DFT results

Formula  Symmetry  Method  Volume [Å³ per atom]  experiment
MoPt  Pmma  r2SCAN meta-GGA  15  -
Be3Mn4Si3O12S  P-43n  r2SCAN+D4  12  volume 12.14 Å³/atom (diffraction)
L12 Rh₃Zr  -  r2SCAN+rVV10  15  volume 15.06 Å³/atom (diffraction)
rhombohedral Sb  R-3m  r2SCAN+D3  30  volume 29.99 Å³/atom (78 K, diffraction)
rock salt europium selenide  Fm3̄m  r2SCAN0  30  volume 29.66 Å³/atom (diffraction)
FeGe₃K₂Se₈  P2₁  vdW-DF-cx  28  volume 28.22 Å³/atom (153 K, diffraction)
ThSi2-type barium digermanide  I4₁/amd  vdW-DF-cx  27  volume 27.76 Å³/atom (diffraction)
Tl2TeBr6  P4/mnc  BEEF-vdW  38  volume 33.10 Å³/atom (diffraction)